Calculations on Al2MgSiP4 (P-42m) with r²SCAN yield a net moment of 0.00 μB/atom.
With r²SCAN, we obtain for Bi6PbS4 (R-3m) a width of the hyperbolic range of photon energy of 0.00 eV, a chroma C* of 4, a lightness L* of 73, a redness a* of -1, a yellowness b* of -4 and a share of sunlight that a flat surface absorbs of 56 %.
Calculations on MgHg4Se5 (I-4m2) with r2SCAN+rVV10 yield a density of 7.15 g/cm³, an energy above competing phases of 31 meV/atom, a cohesive energy of 2.30 eV/atom and a states at Fermi level of 0.00 per eV per atom.
Experimentally, KNbS2 (P63/mmc) has a volume of 19.65 Å³/atom (diffraction). Calculations on KNbS2 (P63/mmc) with r2SCAN+rVV10 yield a volume of 19.9 Å³/atom.
Calculations on lithium metatitanate (Li2TiO3) (Immm) with HSE (remark: without LO-TO splitting) yield a top optical phonon of 646 cm-1.
Calculations on Sn6SiO8 (F-43m) with G0W0@r2SCAN yield a calculated band gap by G0W0 to which the spectrum is moved of 2.87 eV and a calculated band gap by G0W0 of 2.87 eV.
With r²SCAN, we obtain for BiAc2O2 (Cmce) a density of 8.78 g/cm³, an energy above competing phases of -110 meV/atom and a cohesive energy of 5.88 eV/atom.
With Meep, on r2SCAN with the gap of HSE06, we obtain for Ba4CaTiNb2O12 (P63mc) a wire-grid extinction ratio at 193 nm of 31.0 dB and a wire-grid transmittance at 193 nm of 27 %.
With r²SCAN, we obtain for AlTi3O (Cmcm) a resistivity at 300 K of a square wire 8 nm wide in r2SCAN, with any correction for spin-orbit coupling of 33.5 μΩ cm, a Drude lifetime of the electrons at 300 K in r2SCAN, with any correction for spin-orbit coupling of 10.9 fs, a phonon-limited resistivity at 77 K by Ziman's formula in r2SCAN, with any correction for spin-orbit coupling of 4.82 μΩ cm, a plasma energy in r2SCAN, with any correction for spin-orbit coupling of 3.02 eV, a rise of the phonon-limited resistivity with temperature at 300 K in r2SCAN, with any correction for spin-orbit coupling of 0.401 % per K and a ratio of the highest to the lowest resistivity by direction in r2SCAN, with any correction for spin-orbit coupling of 3.87.
Calculations on CoTa4Si (P4/nbm) with r²SCAN (remark: the magnetic order is undecided) yield a net moment of 0.00 μB/atom.
With r²SCAN, we obtain for Re8RuOs (C2) an energy of formation of -0.06 eV/atom.
Calculations on NiCuAl3Ge (R3m) (spin-orbit: if heavy) with r²SCAN yield a resistivity at 300 K of a square wire 8 nm wide in r2SCAN, with any correction for spin-orbit coupling of 17.5 μΩ cm.
Calculations on MgLa2SiO6 (R-3) with DD-r2SCANH with spin-orbit coupling yield a calculated band gap of 6.36 eV.
Calculations on CdCs2GeSe4 (C2/c) (temperature: 300) with r2SCAN+rVV10 yield a lattice thermal conductivity along c at 300 K by the Boltzmann equation in r2SCAN of 0.24 W/(m K).
With r2SCAN+rVV10, we obtain for the Be4CdTe5(101) surface (P-4m2) a surface energy of 0.58 J/m2.
With r2SCAN+rVV10, we obtain for La4O (Pm-3m) an energy of formation of -1.23 eV/atom.